{"compound": "Fe3NiAs4", "space_group": "Pm", "method": "r2SCAN+rVV10", "volume [Å³ per atom]": 13.8}
{"compound": "In1 V7", "space_group": "I4/mmm, #139", "method": "GGA-PBEsol", "volume [Å³ per atom]": 13.9}
{"compound": "C2 U1 V1", "space_group": "Pnma, #62", "method": "r2SCAN+rVV10", "volume [Å³ per atom]": 11.8}
{"compound": "neodymium(III) tungstate (Nd₂W₃O₁₂)", "space_group": "Pbcn, #60", "method": "r²SCAN", "volume [Å³ per atom]": 23.1, "lab value": "Nd2W3O12 (C2/c): volume 14.36 Å³/atom (293 K, diffraction)"}
{"compound": "B33 HfNi", "method": "r²SCAN", "volume [Å³ per atom]": 16.0}
{"compound": "CuAlP2Se6", "space_group": "P312", "method": "r2SCAN+rVV10", "volume [Å³ per atom]": 22.4}
{"compound": "PbBi2S4", "space_group": "R-3m", "method": "HSE06+D3", "volume [Å³ per atom]": 24.9, "lab value": "PbBi2S4 (Pnma): volume 25.19 Å³/atom (diffraction)"}
{"compound": "Al4 C4 Ge1", "space_group": "P6₃mc, #186", "method": "HSE", "volume [Å³ per atom]": 11.5}
{"compound": "Ba8 Cr7 F40 Sb1", "space_group": "P1, #1", "method": "r2SCAN+U", "volume [Å³ per atom]": 14.3}
{"compound": "O32 Sn1 Sr3 V12", "space_group": "Cm, #8", "method": "r2SCAN+U", "volume [Å³ per atom]": 14.2}
{"compound": "melilite-type distrontium magnesium disilicate", "method": "r2SCAN+rVV10", "volume [Å³ per atom]": 13.7, "lab value": "volume 13.81 Å³/atom (293 K, diffraction)"}
{"compound": "Fe3 Re1 Zr2", "space_group": "R3̄m, #166", "method": "r²SCAN", "volume [Å³ per atom]": 15.5}
{"compound": "Mg1 O6 Si2 V1", "space_group": "C2/c, #15", "method": "BEEF-vdW", "volume [Å³ per atom]": 11.4}
{"compound": "Hf1 Sn1 Y1", "space_group": "P4/nmm, #129", "method": "r²SCAN", "volume [Å³ per atom]": 25.8}
{"compound": "Fe1 Mg2 Nb2 O8", "space_group": "C2/c, #15", "method": "r²SCAN", "volume [Å³ per atom]": 11.1}
{"compound": "Gd1 I6 K1 Na2", "space_group": "R3, #146", "method": "r2SCAN+rVV10", "volume [Å³ per atom]": 40.7}
{"compound": "K2NaGaP2", "space_group": "Ibam", "method": "HSE", "volume [Å³ per atom]": 25.6, "lab value": "volume 25.56 Å³/atom (diffraction)"}
{"compound": "Bi2 Ir1", "space_group": "P2₁/c, #14", "method": "r2SCAN+rVV10", "volume [Å³ per atom]": 24.7}
{"compound": "aluminium monosulfide (AlS)", "space_group": "P6₃/mmc, #194", "method": "HSE06+D3", "volume [Å³ per atom]": 20.9}
{"compound": "Ge1 O4 Si1", "space_group": "P3₁21, #152", "method": "r²SCAN", "volume [Å³ per atom]": 13.1}
{"compound": "Bi3 Ca3 Rh2", "space_group": "Cmcm, #63", "method": "r2SCAN+rVV10", "volume [Å³ per atom]": 25.1}
{"compound": "Ag5 Mg2 Zn5", "space_group": "C2/m, #12", "method": "r2SCAN+rVV10", "volume [Å³ per atom]": 15.8}
{"compound": "Co1 Ni2 Ta1", "space_group": "Amm2, #38", "method": "r²SCAN", "volume [Å³ per atom]": 11.9}
{"compound": "Li1 N2", "space_group": "P6₃/mmc, #194", "method": "r²SCAN", "volume [Å³ per atom]": 9.7}